Calculated properties

Task: estimate the DFT-PBEsol result for triiron silicide (P6$_3$/mmc).
Answer: net magnetic moment 1.16 μB/atom
Measurements on Fe3Si (D0_3, Fm-3m) find a saturation moment per atom of 1.27 μB (6.5 K, bulk, prepared at 800 C).

Task: estimate the PET-OMAD-S+D3(BJ) (machine-learned potential) result for Ga$_5$AlP$_2$As$_4$ (R3).
Answer: bulk modulus 75 GPa

Task: estimate the DFT-PBE result for plattnerite (plumbic oxide) (uniaxially strained by -2% along [001]).
Answer: lowest optical phonon at the zone centre (negative if imaginary) 32.84 cm⁻¹

Task: estimate the vdW-DF-cx result for ZrGeO4 (P4/nbm) (remark: doubtful: it includes the strain energy of another functional's geometry).
Answer: formation energy -2.73 eV/atom

Task: estimate the DFT-r2SCAN result for SrAl$_2$ZrO$_6$ (I$\bar{4}$2m) (remark: without LO-TO splitting).
Answer: highest zone-center phonon frequency 769 cm-1

Q: What does DFT (LDA) give for Hf3ZrCN3 (Pmm2)?
A: The density of states within about 0.2 eV of the Fermi level is 0.289 states/eV per atom.

Q: What does DFT-r2SCAN give for Ge$_2$SSe$_3$ (C2) (ε$_{biax}$ = -2.4% in the (001) plane)?
A: The lattice constant a is 8.119 Å, the lattice constant b is 9.183 Å, the lattice constant c is 8.536 Å, the density is 4.324 g/cm³, the mean distance to the nearest neighbour is 2.308 Å and the shortest distance from Se to its first shell of neighbours is 2.358 Å.

Task: estimate the DFT-PBEsol result for In$_2$GaAlO$_6$ (R3).
Answer: formation energy -2.03 eV/atom

Task: estimate the DFT-PBE result for RuPdGe2 (P21).
Answer: formation energy -0.31 eV/atom

Task: estimate the DFT-HSE06 result for a 2D sheet of tungsten(IV) sulfide (+3% equibiaxial in-plane strain).
Answer: electron affinity 4.15 eV

Task: estimate the PBE+D3(BJ) result for SnMoS$_3$Te (P3m1).
Answer: density of states within about 0.2 eV of the Fermi level 0.416 states/eV per atom

Task: estimate the DFT-r2SCAN result for marcasite-type ruthenium diantimonide (Pnnm) (ε$_{biax}$ = -1% in the (001) plane).
Answer: volume 21.2 Å³/atom
Experiment gives unstrained RuSb2 (Pnnm) a volume of 21.05 Å³/atom (diffraction).

Q: What does PW91 give for BaMgS$_2$ (R$\bar{3}$m) (keeping the SrMgS$_2$ lattice)?
A: The calculated band gap is 1.65 eV.

Task: estimate the DFT-r2SCAN result for Ni$_2$GaPO$_6$ (Cmcm).
Answer: net magnetic moment 0.00 μB/atom

Q: What does PET-MAD-S 1.6 (machine-learned potential) give for AlBN$_2$ (R3) (remark: doubtful: it includes the strain energy of another functional's geometry)?
A: The formation energy is -1.06 eV/atom.

Q: What does DFT-PBE give for Ag11CuSn4 (Pm) (-2% biaxial strain in the (001) plane)?
A: The volume is 18.8 Å³/atom.

Task: estimate the DFT (LDA) result for α-cristobalite-like CO2 (P41212).
Answer: shear modulus (Hill average) 146.6 GPa, Young's modulus (Hill average) 329.0 GPa, elastic constant C11 374.4 GPa, elastic constant C12 32.23 GPa, elastic constant C13 70.56 GPa and elastic constant C33 230.6 GPa
Experiment gives CO2 (solid, Pa-3) a Young's modulus of 13.12 GPa (80 K).

Q: What does Stillinger-Weber (force field) give for HgZnSeTe (R3m) (+2.4% biaxial strain in the (0001) plane, other dimensions held)?
A: The energy relative to the unstrained cell is 11.87 meV/atom and the mean in-plane stress, positive in tension is 2.734 GPa.

Task: estimate the GFN1-xTB (tight binding) result for w-boron nitride (P6$_3$mc) (uniaxially strained by -1% along [1$\bar{1}$00]).
Answer: energy relative to the unstrained cell 1.628 meV/atom and uniaxial stress, positive in tension -8.868 GPa

Task: estimate the DFT-PBEsol result for HfGeSi$_4$O$_{12}$ (C2).
Answer: mean electron effective mass 0.60 m_e

Task: estimate the LAK result for super-Cmcm indium monoantimonide.
Answer: calculated band gap 0.00 eV
Measurements on InSb (cubic, F-43m) find a band gap of 0.18 eV (300 K).

Q: What does PET-OMAD-S (machine-learned potential) give for GaAlN$_2$ (P3m1) (ε$_{biax}$ = +2% in the (0001) plane)?
A: The volume is 11.3 Å³/atom.

Q: What does DFT-PBEsol give for ZnSn4S5 (I4/mmm)?
A: The density is 5.051 g/cm³, the mean distance to the nearest neighbour is 2.527 Å, the lattice constant a is 4.025 Å, the lattice constant c is 28.43 Å and the mean distance from the Zn site to its 6 nearest neighbours is 2.669 Å.

Q: What does PBE0@PBE give for SnSSe (P3m1) (ε$_{biax}$ = +2.4% in the (0001) plane)?
A: The calculated smallest direct gap is 2.021 eV.